Simulation summary

formula, symmetry, theory, remark, result, experiment
NiCa4O5, "R-3m, #166", r²SCAN+U, -, largest site-resolved magnetic moment 1.70 μB; saturation magnetization 0.00 T; energy by which FM order is favored over the best competing order -36 meV per magnetic atom, -
CuK2F4, "I4/mmm, #139", r²SCAN+rVV10, -, formation energy from the elements -2.6 eV per atom, -
VAsO4, "Cmmm, #65", r²SCAN+U, -, largest site-resolved magnetic moment 1.44 μB; saturation magnetization 0.00 T; energy by which FM order is favored over the best competing order -118 meV per magnetic atom, -
MnHfP, "P-62m, #189", DFT (r2SCAN), the magnetic order is undecided, largest site-resolved magnetic moment 2.60 μB; saturation magnetization 0.00 T; spin polarization ratio at the Fermi energy (absolute value) 0.0 %; energy by which FM order is favored over the best competing order -95 meV per magnetic atom, "MnHfP (orthorhombic TiNiSi-type, Pnma): saturation moment per atom = 0.6667 μB (2 K, magnetometry)"
Hg2Mn, "P6/mmm, #191", DFT-PBE, -, theoretical Eg 0.0 eV, -
TcOsLaO6, "P-31c, #163", DFT (r2SCAN), -, magnetic moment per atom 0.0 μB/atom, -
CsCu2VSe4, Ama2, DFT-PBEsol, -, average volume per atom 26 Å3/atom, -
KAgTe, P4/nmm, DFT (r2SCAN), -, average volume per atom 31 Å3/atom, -
ZnCr2O4, Fd-3m, "PBEsol+DMFT at 600 K, paramagnetic", -, "largest DMFT instantaneous on-site magnetic moment (z component) 3.05 μB; largest PM-state long-lived site magnetic moment along one axis calculated with DMFT 2.9 μB; Eg (DMFT, paramagnetic) 3.0 eV", -
Zn4Mg2Pm, "I4/mmm, #139", DFT (r2SCAN), -, formation energy from the elements -0.3 eV per atom, -
BrF, "P21, #4", r²SCAN+rVV10, -, ρ 4.08 g/cm3; cohesive energy 1.73 eV per atom, -
WBi2Br2, "I4/mmm, #139", DFT-PBE, -, ρ 6.49 g/cm3; decomposition energy (negative if stable) 413 meV per atom; cohesive energy 3.24 eV per atom; density of states at the Fermi level 0.37 per eV per atom, -
PuLaOF5, "P-6m2, #187", DFT (r2SCAN), -, formation energy from the elements -4.1 eV per atom, -
BeCs2SiO4, "Cm, #8", r²SCAN+rVV10, -, formation energy from the elements -2.6 eV per atom, -
In2MgTe4, "I-4, #82", hybrid DFT (HSE06), -, theoretical Eg 1.9 eV, -
UCsO3Br, "P21/m, #11", DFT (r2SCAN), -, theoretical lowest direct bandgap 2.11 eV, -
CaZrO3, R-3c, hybrid DFT (HSE06), -, theoretical Eg 5.6 eV, -
NbGaO4, "P-421m, #113", DD-RSH-CAM with spin-orbit coupling, -, "theoretical DD-RSH-CAM direct–fundamental gap difference Eg,dir − Eg 0.00 eV", -
beta-FeNaO2, -, hybrid DFT (HSE06), -, magnetic moment per atom 0.0 μB/atom, "FeNaO2 (R-3m): saturation moment per atom = 1.25 μB (in a saturating field, pulsed-field magnetization to 25 T)"
Mo3SeCl7, "P3m1, #156", rev-vdW-DF2, -, magnetic moment per atom 0.1 μB/atom, -
TiZrSi, "P4/nmm, #129", DFT (r2SCAN), -, ρ 5.22 g/cm3; density of states at the Fermi level 0.553 per eV per atom, -
BeAlBO4, R3, hybrid DFT (HSE06), -, theoretical lowest direct bandgap 7.80 eV; ρ 3.08 g/cm3; decomposition energy (negative if stable) 33 meV per atom, -
VMnLi2F6, "P2/c, #13", r²SCAN+U, -, largest site-resolved magnetic moment 4.25 μB; saturation magnetization 0.00 T; energy by which FM order is favored over the best competing order -22 meV per magnetic atom, -
NaO2, "P21/c, #14", DFT-PBE, -, formation energy from the elements -0.8 eV per atom, NaO2 (Fm-3m): formation enthalpy = -260.2 kJ/mol (298 K)